Computed values

With SevenNet-0 (machine-learned potential), we obtain for K2ZnO2 (I4/mmm) a mean atomic volume of 21 Å³/atom.

Calculations on RbScO2 (P63/mmc) with r²SCAN yield a mean atomic volume of 15 Å³/atom. Experimentally, RbScO2 (P63/mmc) has a volume of 14.63 Å³/atom (diffraction).

Calculations on Ca4Zr3O10 (I4/mmm) with r2SCAN+rVV10 yield a mean atomic volume of 14 Å³/atom.

With r²SCAN, we obtain for Cu2HgSnSe3Te (Cm) a mean atomic volume of 26 Å³/atom.

With PET-MAD-S 1.6 (machine-learned potential), we obtain for Pd3Ag (Cmmm) a mean atomic volume of 15 Å³/atom.

Calculations on Ta5Mo3 (P4/mmm) with MACE-MPA-0 (machine-learned potential) yield a mean atomic volume of 17 Å³/atom.

With GGA-PBEsol, we obtain for Cs2SrHgCl6 (Fm-3m) a mean atomic volume of 32 Å³/atom.

With MACE-MPA-0 (machine-learned potential), we obtain for Hf3Co6Al2In (Immm) a mean atomic volume of 14 Å³/atom.

With DFT-LDA, we obtain for SrNiGe3 (I4mm) a mean atomic volume of 18 Å³/atom.

Calculations on gamma-nickel(II) orthosilicate (+1.5% equibiaxial strain in (111)) with PET-OMat-S (machine-learned potential) yield a mean atomic volume of 10 Å³/atom. Experimentally, unstrained Ni2SiO4 (Fd-3m) has a volume of 9.30 Å³/atom (293 K, diffraction).

With HSEsol, we obtain for MgCd3SeTe3 (P3m1) (-1.5% uniaxial strain along [11-20]) a mean atomic volume of 32 Å³/atom.

Calculations on calcium fluoride (CaF2) (Fm-3m) with r²SCAN yield a mean atomic volume of 13 Å³/atom. When CaF2 (Fm-3m) is measured, the volume is 13.59 Å³/atom (diffraction).